DFT results

Compound	Space group	System	Functional	Remark	Result	measured
Ca<sub>3</sub>Al<sub>3</sub>Sn<sub>2</sub>VO<sub>14</sub>	P321	-	PBEsol	-	theoretical minimum vertical band gap 1.651 eV	-
Pb<sub>2</sub>BiNbO<sub>6</sub>	R3	-	HSE06	-	theoretical electronic band gap 3.07 eV	-
H6SeSBr2	R3m	-1% biaxial strain in the (0001) plane	rev-vdW-DF2	doubtful: it relaxed to a cell whose proportions differ from the given one's by over 8%	effective mass of electrons 0.32 m_e	-
nickel tantalate	Cmmm	-	rMS-RPBEl	not the ground state	largest single-site spin moment (m<sub>max</sub>) 1.648 μ_B	NiTa2O6 (P42/mnm): ordered moment = 1.6 μB (for Ni, 1.5 K, neutron powder diffraction)
Ru<sub>4</sub>CoPtAl<sub>6</sub>	P4/mmm	-1% (001) biaxial strain	PET-OMat-S (machine-learned potential)	-	atomic volume 13.3 Å³ per atom	-
Ag<sub>5</sub>Al<sub>6</sub>	Immm	at a pressure of 3 GPa	PBEsol	-	lattice parameter a 4.220 Å; unit cell dimension b 6.789 Å; c 12.51 Å; D<sub>calc</sub> 6.500 g/cm3; average distance from each atom to its closest neighbor 2.659 Å; shortest Al–neighbor distance in the first coordination shell 2.629 Å	-
Pb2Ge2SSe3	Cmmm	-	r²SCAN	-	D<sub>calc</sub> 6.745 g/cm3; average distance from each atom to its closest neighbor 2.904 Å; lattice parameter a 8.312 Å; unit cell dimension b 11.84 Å; c 4.147 Å; mean Pb-site bond distance (CN = 6) 2.944 Å	-
AuAsSe	P2<sub>1</sub>/m	at a pressure of 1.5 GPa	r²SCAN	doubtful	shortest Se–neighbor distance in the first coordination shell 2.621 Å; first-shell Se bond distance (max.) 3.108 Å	-